Within GGA-PBEsol, rhombohedral Ga4Al3NAs6 (#160) is found to have a formation energy from the elements of -0.29 eV atom⁻¹.

Within BEEF-vdW, trigonal silicon carbide (SiC) (#156) (+1.5% biaxial strain parallel to (11-20)) is found to have a minimum optical phonon frequency ω_min at the Γ point (imaginary modes negative) of 164.9 1/cm.

Within r2SCAN+rVV10, NaLi3Be2TeS3 (Cm) is found to have a theoretical band gap of 3.64 eV.

Within PET-MAD-S 1.6 (machine-learned potential), TaNb6Pd (I4/mmm) is found to have a minimum optical phonon frequency ω_min at the Γ point (imaginary modes negative) of 98.22 1/cm.

HfTiInAl (P4mm) was studied in WC+SOC, where its density of states N(E) averaged over approximately EF ± 0.2 eV equals 0.847 states/eV per atom and its Fermi velocity averaged over the Fermi surface equals 3.147 10⁵ m/s.

Within r2SCAN-L, trigonal RbCdGaBr6 (#149) is found to have an electron effective mass m* of 0.70 mₑ.

Within r2SCAN meta-GGA, monoclinic W5Nb3 (#6) is found to have a density of states N(E) averaged over approximately EF ± 0.2 eV of 0.752 states/eV per atom.

rhombohedral Sc2ZnGeO6 (#148) was studied in HSE06 hybrid DFT, where its formation energy from the elements equals -2.59 eV atom⁻¹.

Mo2N (R-3m) was studied in MACE-MPA-0 (machine-learned potential), where its minimum optical phonon frequency ω_min at the Γ point (imaginary modes negative) equals 124.9 1/cm.

Within M06-SX, wurtzite GaP (P63mc) (-1.5% biaxial strain in the (10-10) plane) is found to have a theoretical band gap of 2.02 eV. Measurements on GaP (P63mc) find a band gap of 2.19 eV (nanostructure, film, 10 K, photoluminescence excitation).

Within GGA-PBEsol, Sc2HfNbO (P4/mmm) is found to have a bulk modulus B of 132 GPa.

Within PET-OMat-S (machine-learned potential), tetragonal HfScInAl (#139) is found to have a bulk modulus B of 83 GPa.

Nb2Se5 (C2/m) was studied in MACE-MPA-0 (machine-learned potential) (remark: doubtful: it relaxed to a cell whose proportions differ from the given one's by over 8%), where its minimum optical phonon frequency ω_min at the Γ point (imaginary modes negative) equals -43.28 1/cm.

Within PET-OMat-S (machine-learned potential), rhombohedral LaTaC2 (#166) is found to have a volume per atom of 14.6 Å³ per atom.

LaAg2SnGe (I4mm) was studied in r2SCAN+SOC, where its density of states N(E) averaged over approximately EF ± 0.2 eV equals 0.236 states/eV per atom.

rhombohedral Mg2In3GaO8 (#166) was studied in r2SCAN meta-GGA, where its volume per atom equals 12.2 Å³ per atom.